Calculated properties

When orthorhombic Ca₂SnO₄ (Pbam, #55) is calculated with DFT (r2SCAN), the average volume per atom is 13 A^3/atom. Measurements on it find a volume of 13.02 Å³/atom (diffraction).
When trigonal IrNi₂Sb₆ (P3̄1m, #162) is calculated with SevenNet-l3i5 (machine-learned potential) (remark: doubtful: it relaxed to a cell whose proportions differ from the given one's by over 8%), the average volume per atom is 22 A^3/atom.
When hexagonal Nb₃CN₂ (P6̄2m, #189) is calculated with DFT (PBEsol), the average volume per atom is 11 A^3/atom.
When SrGe2I6 (C2/m) is calculated with r2SCAN+rVV10, the average volume per atom is 39 A^3/atom.